DFT results

Within DFT-r2SCAN, orthorhombic W2MoGe2Si4 (010) (space group Imm2) (4.9 Å film) is found to have a calculated VBM–CBM gap of 0.00 eV.
The (100) surface of Ca4Bi2O (space group I4/mmm) (4.7 Å film) was studied in DFT-r2SCAN, where its calculated VBM–CBM gap equals 0.87 eV.
Within GW (G0W0 from PBE), rhombohedral WTe2 (space group R3m) is found to have a calculated VBM–CBM gap of 1.12 eV. Experimentally, WTe2 (Pmn21) has a band gap of 0.07 eV (nanostructure, 1 layer, micro-focus laser ARPES at 30-40 K).
Within DFT-PBEsol, a thin film exposing the (10-10) face of Mg2PtSi (about 7 Å thick (on the ordered crystal's own axes)) is found to have a calculated VBM–CBM gap of 0.00 eV.
Within PBE0@PBE, zincblende SiGe (space group F-43m) is found to have a calculated VBM–CBM gap of 1.75 eV. In experiments on Si0.5Ge0.5 (alloy, amorphous), the optical gap is 1.43 eV (film, hydrogenated a-Si,Ge:H, about 50 at.% Ge, magnetron sputtered, Tauc plot).
cubic BaSrTi2O6 (space group Fm-3m) was studied in HSE03, where its calculated VBM–CBM gap equals 3.05 eV. Experimentally, Ba0.5Sr0.5TiO3 (alloy, Pm-3m) has an optical gap of 3.96 eV (film).
Within PW91, HfTi2Nb3C5N (space group Cm) is found to have a calculated VBM–CBM gap of 0.00 eV.
A two-dimensional structure of tetragonal LaOI (space group P4/nmm) (1 layer) was studied in optB86b-vdW, where its calculated VBM–CBM gap equals 3.40 eV. Experimentally, bulk LaOI (P4/nmm) has a band gap of 4.82 eV (powder, diffuse reflectance).